At the B3PW91 level, Zn3S2Se in P63mc, hexagonal (under an applied pressure of 2 GPa) shows a calculated E_gap of 3.20 eV.
According to DFT-HSE06, PtPbH6 in R-3m, rhombohedral has a calculated E_gap of 3.80 eV.
According to DFT-r2SCAN, MgNiC2O6 in R-3, rhombohedral (remark: doubtful) has a mh* (harmonic average over directions) of 2.880 m₀.
According to DFT-r2SCAN, Au2Al2C3 in R3m, rhombohedral (under an applied pressure of 1.5 GPa) has a lattice constant a of 3.384 angstrom, a mass density of 8.672 g/cm^3, a ⟨dNN⟩ of 1.999 angstrom, a min. Al–1NN distance of 1.960 angstrom, a longest Al bond length in the first coordination shell of 2.113 angstrom and a volume change of -1.085 %.
At the MS-PBEl level, Re7Fe in Fm-3m, cubic shows a density of electronic states g(E) within roughly 0.2 eV on either side of the Fermi level of 0.783 states/eV per atom, a spin polarization near EF of -1.87 % and a maximum atom-resolved spin moment of 1.814 Bohr magnetons.
According to optB88-vdW, TiPtGe2 in Pmc21, orthorhombic has a volume of 17.2 Å^3/atom.
According to r2SCAN+rVV10, coronene (C24H12) (under an applied pressure of 2 GPa) has a volume of 8.5 Å^3/atom. In experiments on C24H12 (P21/c) at ambient pressure, the volume is 9.92 Å³/atom (diffraction).
At the PET-MAD-S 1.6+D3(BJ) (machine-learned potential) level, IBrCl2 in P-1, triclinic shows a volume of 32.2 Å^3/atom.